First-principles data

rock-salt lanthanum monosulfide was studied in DFT-r2SCAN, where its compression modulus equals 85 GPa. In experiments on LaS (Fm-3m), the bulk modulus is 83 GPa (fcc).

Within SevenNet-l3i5 (machine-learned potential), VTaMoC3 (P3m1) is found to have a compression modulus of 306 GPa.

CoAl$_3$ (#123) was studied in MEAM (force field), where its compression modulus equals 114 GPa.

Within PET-OMat-S (machine-learned potential), FeCoNi (#156) is found to have a compression modulus of 168 GPa. When FeCoNi (alloy, Fm-3m) is measured, the bulk modulus is 177 GPa (from single-crystal sound velocities).